Calculated properties

calcite-type indium(III) borate by HSE -> calculated bandgap energy 4.79 eV; vs measured: band gap = 5.4 eV (powder)
SiSe (silicon monoselenide) in Pnma by HSE -> calculated bandgap energy 0.44 eV
strontium niobium oxide Sr6Nb2O11 in P1 by HSE -> calculated bandgap energy 5.05 eV
InGa3Te4 in I422 by r²SCAN -> calculated bandgap energy 0.16 eV
NaNO2 in Imm2 by r²SCAN -> calculated bandgap energy 2.86 eV; vs measured: optical gap = 3.14 eV (single crystal, 298 K, approximate, optical absorption edge)
yttrium copper sulfide YCuS2 in P63/mmc by HSE -> calculated bandgap energy 2.87 eV
samarium bismuth oxide SmBiO4 in I41/a by HSE (remark: 4f levels left out) -> calculated bandgap energy 2.75 eV
cesium lithium niobium selenide Cs2LiNbSe4 in Fddd by DD-r2SCANH with spin-orbit coupling -> calculated bandgap energy 3.60 eV
magnesium indium fluoride MgInF5 in C2/c by HSE -> calculated bandgap energy 7.08 eV
ZrIn in P4/mmm by r²SCAN -> calculated bandgap energy 0.00 eV
LuCu4In in F-43m by r²SCAN -> calculated bandgap energy 0.00 eV
RbMoSbO6 in Ima2 by G0W0 with spin-orbit coupling -> calculated bandgap energy 4.44 eV